DFT results

[PET-OMAD-S (machine-learned potential)] HgSe (P4₂/mnm): volume = 30.4 Å³/atom [experimental value: HgSe (F-43m): volume 27.98 Å³/atom (diffraction)]
[r²SCAN] Ce₂N₂Cl₅ (Cmmm): volume = 26.9 Å³/atom
[optB88-vdW] TiSn₃SSe₇ (P3m1): volume = 25.8 Å³/atom
[GGA-PBEsol] GdSH (P-6m2): volume = 15.0 Å³/atom
[LDA] LaCrC2 (Amm2): volume = 13.8 Å³/atom
[BLYP] AlB2-type TiB₂: volume = 8.8 Å³/atom [experimental value: volume 8.55 Å³/atom (diffraction)]
[PET-MAD-S 1.6+D3(BJ) (machine-learned potential)] Mo₃S₄Se₂ (Cm), under 2 GPa: volume = 17.9 Å³/atom
[r2SCAN+rVV10] V₂MoSe₄Te₂ (P-6m2): volume = 23.0 Å³/atom
[AM05] Cs₃RbOI₂ (Immm): volume = 43.8 Å³/atom
[PET-OMat-S (machine-learned potential)] W₆CoMn₂Ni₃ (P4mm): volume = 13.6 Å³/atom
[r²SCAN] BaEr₂NiO₅ (Immm): volume = 13.5 Å³/atom [experimental value: volume 13.47 Å³/atom (294 K, diffraction)]
[GGA-PBEsol] NaLaTi2O6 (P4/mmm): volume = 11.6 Å³/atom
[HSE06+D3(BJ)] W₂N₃ (P6₃/mmc), +2.4% [0001] uniaxial strain: volume = 10.9 Å³/atom
[rVV10] C₁₄H₄S₁₂ (P2₁), -1.6% [100] uniaxial strain: volume = 15.6 Å³/atom [experimental value: unstrained C14H4S12 (P21): volume 16.21 Å³/atom (210 K, diffraction)]
[WC] La₂PdAs₂ (P6₃/mmc): volume = 24.7 Å³/atom
[GGA-PBEsol] GeSi₅ (P-3m1), -1% [0001] uniaxial strain: volume = 20.4 Å³/atom
[TM] NbRh (P4/mmm): volume = 15.5 Å³/atom [experimental value: volume 15.38 Å³/atom (diffraction)]
[GGA-PBEsol] CsRbAgSb (P2₁/m): volume = 38.4 Å³/atom
[r2SCAN+D3(BJ)] C₂₀H₁₆Br₂ (P-1), (001) biaxial strain, ε = +1.5%: volume = 10.5 Å³/atom [experimental value: unstrained C20H16Br2 (P-1): volume 10.60 Å³/atom (133 K, diffraction)]
[r²SCAN] BeHg2Te2Se (Cm): volume = 29.0 Å³/atom
[LAK] HfTiP (P-62m): volume = 16.3 Å³/atom
[non-SCC DFTB+LJ (tight binding)] Chevrel-phase Mo₃S₄, -1.5% [1-100] uniaxial strain: volume = 21.5 Å³/atom [experimental value: unstrained Mo3S4 (R-3): volume 18.99 Å³/atom (diffraction)]
[r²SCAN] HfZrTi2Pd4Cu4Ga4 (I-42m): volume = 14.9 Å³/atom
[GGA-PBEsol] K₂BaSiSe₄ (I-42m): volume = 32.5 Å³/atom
[r²SCAN] Hg₃Zn₃S₄Se₂ (P3m1), +1.5% [11-20] uniaxial strain: volume = 23.9 Å³/atom
[GFN1-xTB (tight binding)] SnSi₅C₆ (R3), -2% [0001] uniaxial strain: volume = 11.4 Å³/atom
[r2SCAN+rVV10] W₂Sn₃S₃Se₇ (P3m1): volume = 23.1 Å³/atom
[GGA-PBEsol] ordered InAs₀.₂₅P₀.₂₅Sb₀.₅ (I-4): volume = 30.5 Å³/atom
[PET-OMAD-S (machine-learned potential)] NiIr₅ (Cmmm): volume = 13.6 Å³/atom
[r²SCAN] NaHg2AlS4 (I-42m): volume = 24.3 Å³/atom
[SevenNet-l3i5 (machine-learned potential)] Cs₂PbF₆ (Fm-3m): volume = 23.3 Å³/atom
[r²SCAN] Mg₂Si (Fm-3m), +2.4% [111] uniaxial strain: volume = 21.5 Å³/atom [experimental value: unstrained Mg2Si (Fm-3m): volume 21.22 Å³/atom (diffraction)]